Within PBEsol, orthorhombic indium monoselenide (InSe) (Pnnm) (remark: doubtful: it relaxed to a cell whose proportions differ from the given one's by over 8%) is found to have an average ε∞ of 14.54 and a directionally averaged long-wavelength refractive index of 3.813. As measured, InSe (layered, R3m) has an electronic permittivity of 7.34 (in the basal plane, reflectivity).
Within r2SCAN, trigonal CV₂ (P3̄m1) (+1.2% uniaxial strain parallel to [112̄0]) is found to have an average volume per atom of 10.7 Å^3/atom. In experiments on unstrained CV2 (Pbcn), the volume is 10.99 Å³/atom (diffraction).